First-principles data

At the r²SCAN+rVV10 level, the strontium yttrium copper telluride SrYCuTe3 (Pnma) shows an energy offset between the first and second valence bands of 0.01 eV.
According to r²SCAN+rVV10, SrBi intermetallic (C2/m) has a CIELAB lightness L* of 69, an a* value of -2, a colour coordinate b* of -3 and a chroma C* of 3.
At the DFT-r2SCAN level, Mg3Al8 intermetallic (C2/m) shows a volume of 17.5 Å3/atom.
At the DFT-r2SCAN level, Cu2ZnSnSe2S2 (Fmm2) shows a Zn NQCC (absolute value) of 2.85 MHz, a position of the highest-frequency peak in the zinc NQR spectrum of 0.810 MHz, an electric field gradient Vzz at Sn of -2.66 ×10²¹ V/m², a ηQ(Sn) of 0.08, an electric field gradient Vzz at Se of 26.7 ×10²¹ V/m² and a ηQ(Se) of 0.54.
According to DFT-r2SCAN, Ca2CoIr3Ge4 (P-4m2) has a bulk resistivity times mean free path along the axis where the product is largest of 55.0 ×10⁻¹⁶ Ω m².
According to DFT-r2SCAN, Zr4MnRh3 intermetallic (P4/mmm) has a C11 of 180 GPa, a C12 of 131 GPa, a C13 of 108 GPa, a C33 of 208 GPa, a C44 of 45.9 GPa and a C66 of 49.6 GPa.
According to DFT-r2SCAN, Sr2GeSi (Amm2) has an electric field gradient Vzz at Ge of -10.8 ×10²¹ V/m², a ηQ(Ge) of 0.74, a Ge NQCC (absolute value) of 51.1 MHz, a position of the highest-frequency peak in the germanium NQR spectrum of 8.13 MHz, an electric field gradient Vzz at Si of -4.37 ×10²¹ V/m² and a ηQ(Si) of 0.81.
According to r²SCAN+U, the silver cobalt palladium oxide Ag3CoPd3O8 (C2/m) has a bulk resistivity times mean free path along the axis where the product is largest of 61.4 ×10⁻¹⁶ Ω m² and a transport spin polarization of -4 %.
According to r²SCAN+rVV10 shifted to the HSE06 gap, barium diselenide (I4/mmm) has a n⊥c (λ = 589 nm) of 2.53 and a refractive index n in the crystallographic c direction at λ = 589 nm of 2.90.
According to DFT-r2SCAN, Ti3Au4Sn4 intermetallic (I-42m) has a volume of 22.5 Å3/atom.
In experiments on LuFe2O4 (charge-ordered layered rhombohedral-derived, R-3m), the saturation moment per atom is 0.4143 μB (magnetisation). At the r²SCAN+U level, the lutetium iron oxide LuFe2O4 (P1) shows a magnetization of 0.045 T.
According to DFT-r2SCAN, Co2Pd5Pt4 intermetallic (P2/m) has an unsigned on-site spin magnetic moment (Co, w/ SOC) of 2.29 μ_B, an unsigned on-site spin magnetic moment (Pd, w/ SOC) of 0.26 μ_B, an unsigned on-site spin magnetic moment (Pt, w/ SOC) of 0.40 μ_B and a spin contribution to the total magnetic moment with SOC of 7.20 μB per formula unit.